Computed values

When MgTa2S4 (space group Pnnm) is calculated with PBEsol, the volume is 17.5 Å³/atom. We ran HSE06 on AgIn2F7 (space group R-3m) (remark: doubtful: two programs disagree under PBEsol) and found that its calculated smallest direct gap is 2.877 eV. We ran PBEsol on CsIF6 (cesium hexafluoroiodate(V)) (space group R-3m) and found that its formation energy is -2.04 eV/atom. When WRh2Al (space group P4/mmm) is calculated with PBEsol+DMFT, the largest lasting moment of a d shell in the paramagnet is 0.043 μB, the largest instantaneous moment of a d shell is 1.195 μB and the mass enhancement of the quasiparticles is 1.053. We ran MS2 on Ge4Si5C3 (space group Cm) and found that its density of states within about 0.4 eV of the Fermi level is 0.254 states/eV per atom. When Pt3S2Se2Te2 (space group P3m1) is calculated with LAK, the calculated band gap is 0.00 eV. When Nb3W6Ta2Mo (space group Immm) (P = 1.5 GPa) is calculated with TASK, the density of states within about 0.4 eV of the Fermi level is 0.538 states/eV per atom. When Sr2Zn3Ga4Si (space group P-4m2) (+1.6% biaxial strain in the (001) plane) is calculated with TM (remark: doubtful), the density of states within about 0.2 eV of the Fermi level is 0.280 states/eV per atom. We ran HSE06+D3 on SbOBr (antimonyl bromide) (space group P4/nmm) ((001) in-plane biaxial strain of +3%) and found that its volume is 20.7 Å³/atom. We ran r2SCAN on MgGeTeO6 (space group P312) and found that its elastic constant C33 is 174.9 GPa, its elastic constant C44 is 61.80 GPa, its Poisson's ratio (Hill average) is 0.258, its longitudinal speed of sound in a polycrystal is 6.727 km/s, its transverse speed of sound in a polycrystal is 3.841 km/s and its elastic Debye temperature is 575.5 K. When Hf2FeIr3 (space group Cmmm) is calculated with AM05 (remark: doubtful: it includes the strain energy of another functional's geometry), the formation energy is -0.68 eV/atom. When In5GaN5As (space group Cm) ((001) in-plane biaxial strain of +2%) is calculated with r2SCAN, the volume is 16.9 Å³/atom. When TiPd4Ge3 (space group I4/mmm) is calculated with r2SCAN, the formation energy is -0.35 eV/atom. When CoRuAs2 (space group P21/m) is calculated with PET-OMat-S (machine-learned potential), the lowest optical phonon at the zone centre (negative if imaginary) is 110.3 cm⁻¹. When ZrTiSe2Te2 (space group P-3m1) is calculated with HSE06, the density of states within about 0.4 eV of the Fermi level is 0.216 states/eV per atom. When Co5NiS8 (space group F-43m) is calculated with PBEsol, the formation energy is -0.58 eV/atom. We ran optB88-vdW on CuBiS (space group P1) and found that its volume is 24.8 Å³/atom. We ran r2SCAN on MgHgTe2 (space group Aem2) and found that its volume is 34.6 Å³/atom. We ran MS1 on Fe3Ni (space group P2/m) (uniaxial strain ε = +2% along [100]) and found that its calculated band gap is 0.00 eV. We ran PBEsol on Ga2Al2NSb3 (space group C2) and found that its shear modulus (Hill average) is 34.28 GPa, its Young's modulus (Hill average) is 88.44 GPa, its Poisson's ratio (Hill average) is 0.290, its longitudinal speed of sound in a polycrystal is 4.724 km/s, its transverse speed of sound in a polycrystal is 2.569 km/s and its elastic Debye temperature is 300.5 K. When CaCo2As2 (space group I4/mmm) (on the lattice of YCo2As2) is calculated with r2SCAN, the density of states within about 0.2 eV of the Fermi level is 0.425 states/eV per atom, the spin polarisation near the Fermi level is 13.07 %, the largest spin moment on one atom is 0.851 μB and the orbital moment of the most magnetic element is 0.025 μB. When unstrained CaCo2As2 (I4/mmm) is measured, the ordered moment is 0.37 μB (for Co, 10 K, saturation magnetisation). We ran BEEF-vdW on V2TeSe6 (space group P-31m) and found that its net magnetic moment is 0.23 μB/atom. When Pd4CuIn5 (space group P3m1) (+2% biaxial strain in the (0001) plane, other dimensions held) is calculated with PBEsol, the density of states within about 0.2 eV of the Fermi level is 0.445 states/eV per atom, the energy relative to the unstrained cell is 7.480 meV/atom and the mean in-plane stress, positive in tension is 3.241 GPa. When SrPdPb3 (space group I4mm) (in the unit cell of SrPdSn3) is calculated with OFR2 (remark: doubtful), the density of states within about 0.2 eV of the Fermi level is 0.314 states/eV per atom. When LaCuO3 (space group Ama2) is calculated with PBEsol, the lowest optical phonon at the zone centre (negative if imaginary) is 108.8 cm⁻¹. When TaTi3P4 (space group C2) (at 8 GPa) is calculated with r2SCAN, the density of states within about 0.2 eV of the Fermi level is 0.839 states/eV per atom. We ran SevenNet-0 (machine-learned potential) on NbCu7 (space group Fm-3m) ((001) in-plane biaxial strain of +1.6%) and found that its volume is 13.2 Å³/atom. When CsSbSeTe (space group R3m) is calculated with r2SCAN, the formation energy is -0.69 eV/atom. We ran r2SCAN on Ti2SiGe (space group C2/m) (+0.5% biaxial strain in the (100) plane) and found that its volume is 15.3 Å³/atom. When Pt2Ni3Pb4 (space group P3m1) (P = 3 GPa) is calculated with LDA, the density of states within about 0.2 eV of the Fermi level is 0.525 states/eV per atom. We ran PET-OMat-S (machine-learned potential) on PtPd6Au (space group P4/mmm) and found that its shear modulus (Hill average) is 35.94 GPa, its Young's modulus (Hill average) is 100.7 GPa, its elastic constant C11 is 188.7 GPa, its elastic constant C12 is 160.8 GPa, its elastic constant C13 is 156.9 GPa and its elastic constant C33 is 191.4 GPa. When Ru3Al2Si (space group Cmmm) (+3% biaxial strain in the (100) plane) is calculated with r2SCAN, the longest distance from Si to its first shell of neighbours is 2.557 Å and the strain normal to the (100) plane is -2.147 %.